Computed values

Within HSE06 hybrid DFT, lithiowodginite (LiTa3O8) is found to have an average volume per atom of 11.5 Å³ per atom. Measurements on it find a volume of 11.41 Å³/atom (diffraction).
Within vdW-DF3-opt2, tetragonal BaOsB [P4/nmm] is found to have an average volume per atom of 25.8 Å³ per atom.